{"compound": "Nb2W2Mo3 (100) surface", "space_group": "C2/m", "system": "5.0 Å slab", "method": "hybrid DFT (HSE06)", "remark": "doubtful: it includes the strain energy of another functional's geometry", "γ_surf [J m⁻²]": 3.42}
{"compound": "CuInSn (100) surface", "space_group": "P4/nmm", "system": "9.0 Å slab", "method": "DFT (r2SCAN)", "avg. NN distance rNN [angstrom]": 2.686, "geometric slab thickness excluding atomic radii [angstrom]": 6.862, "min. internuclear distance [angstrom]": 2.589}
{"compound": "PdNi2Sn4", "space_group": "C2/m", "system": "(110) surface, 7.8 Å film", "method": "r2SCAN+rVV10", "average DOS within approximately ±0.2 eV of the Fermi level [states/eV per atom]": 0.586}
{"compound": "LaPtI", "system": "Te_{I} in a sheet, 1 of 8 replaced", "method": "HISS", "computed widest DOS gap near the Fermi level EF [eV]": 0.733, "computed E_gap (HOMO-LUMO) [eV]": 0.088, "total magnetization of the cell [Bohr magnetons]": 1, "max. atomic spin moment ms [Bohr magnetons]": 0.080}
{"compound": "RuAl8 (001) surface", "space_group": "I4/mmm", "system": "7.8 Å slab", "method": "HSE12s", "workfunction [eV]": 4.44}
{"compound": "CoBr2", "space_group": "P-3m1", "system": "2D sheet, 1L", "method": "DFT (LDA)", "net magnetic moment μ [Bohr magnetons per atom]": 1.00}
{"compound": "InGa3Se3S", "system": "Si substituting for Ga (next to 1 In, 1 S and 2 Se) in a sheet, 1 in 12", "method": "DFT-PBEsol", "remark": "doubtful", "substitution energy [eV]": 1.55}
{"compound": "Sc2InSe", "space_group": "R-3m", "system": "Sn_{In}, 1 of 7 replaced", "method": "r2SCAN+SOC", "average DOS within approximately ±0.4 eV of the Fermi level [states/eV per atom]": 0.453}
{"compound": "Mg5PdCu4 (110) surface", "space_group": "P4/mmm", "system": "8.8 Å slab", "method": "hybrid DFT (HSE06)", "remark": "doubtful: it includes the strain energy of another functional's geometry", "γ_surf [J m⁻²]": 1.04}
{"compound": "CsNaTe", "space_group": "P4/nmm", "method": "DFT-PBEsol", "cell volume per atom [A^3/atom]": 39.1}
{"compound": "SrGeOSe2", "space_group": "P2_12_12_1", "system": "Ca_{Sr}, 1 of 8 replaced", "method": "DFT (r2SCAN)", "computed widest DOS gap near the Fermi level EF [eV]": 2.894, "computed E_gap (HOMO-LUMO) [eV]": 2.894, "measured": "undoped SrGeOSe2 (P212121): band gap 3.16 eV (UV-vis diffuse reflectance)"}
{"compound": "Rh4CuNi3Al4", "space_group": "Amm2", "method": "vdW-DF", "remark": "doubtful: it includes the strain energy of another functional's geometry", "ΔH_mix relative to RhCuAl (Fmmm) and RhNiAl (Fmmm) [meV atom⁻¹]": 10.71}
{"compound": "AgC2N3", "space_group": "Pnma", "system": "As_{C} (site 2 of 2), 1 of 16 replaced", "method": "DFT (r2SCAN)", "total magnetization of the cell [Bohr magnetons]": 1.001, "max. atomic spin moment ms [Bohr magnetons]": 0.459}
{"compound": "NiAs-type TiSe", "space_group": "P6_3/mmc", "system": "Li_{Ti}, 1 of 18 replaced", "method": "DFT (r2SCAN)", "substitution energy [eV]": -0.48}
{"compound": "HgP2 (001) surface", "space_group": "P4_32_12", "system": "14.7 Å slab", "method": "PET-MAD-S 1.6 (machine-learned potential)", "γ_surf [J m⁻²]": 0.41}
{"compound": "YCuSb2 (100) surface", "space_group": "P4/nmm", "system": "6.4 Å slab", "method": "TASK", "average DOS within approximately ±0.2 eV of the Fermi level [states/eV per atom]": 0.386}
{"compound": "ScCd3InO6", "space_group": "R3m", "system": "Pb_{In}, 1 of 4 replaced", "method": "DFT (r2SCAN)", "a-axis lattice constant [angstrom]": 3.521, "unit-cell parameter c [angstrom]": 45.54, "average distance from the dopant site to its 6 nearest neighbors [angstrom]": 2.350, "relative change in volume per atom [%]": 1.284}
{"compound": "Cs2K2HgAs2", "space_group": "R-3m", "system": "neutral As vacancy, 28-atom cell, from the pure elements", "method": "MS-B86bl", "remark": "doubtful: it includes the strain energy of another functional's geometry", "defect formation energy [eV]": 2.16}
{"compound": "Al2S3", "space_group": "R-3", "system": "V_{Al}^× (site 2 of 3), 70-site supercell", "method": "DFT (r2SCAN)", "average outward relaxation of the first-neighbor shell around the defect [angstrom]": 0.039, "maximum host-atom displacement Δr_max [angstrom]": 0.108}
{"compound": "ordered In0.2Al0.8N", "space_group": "Imm2", "system": "Al_{i}^×, 50-site supercell", "method": "DFT (r2SCAN)", "remark": "doubtful: the result may have an error that comes from the set-up or the analysis", "maximum host-atom displacement Δr_max [angstrom]": 2.304}
{"compound": "ordered WVS3.5Se0.5", "space_group": "Cm", "method": "PBEsol+DMFT", "maximum PM-phase persistent d-shell moment [Bohr magnetons]": 0.491, "max. instantaneous d moment [Bohr magnetons]": 1.816}
{"compound": "AgPbSeF", "space_group": "P4/nmm", "system": "(100) surface, 12.3 Å film", "method": "DFT (r2SCAN)", "γ_surf [J m⁻²]": 0.42}
{"compound": "Co2Pd3Si10", "space_group": "Immm", "method": "DFT (r2SCAN)", "average DOS within approximately ±0.4 eV of the Fermi level [states/eV per atom]": 0.184}
{"compound": "CoGe2 (100) surface", "space_group": "C2/m", "system": "3.6 Å slab", "method": "DFT-PBEsol", "computed band gap Eg [eV]": 0.00, "measured": "bulk CoGe2 (phase not stated): band gap 0 eV (metallic, no gap)"}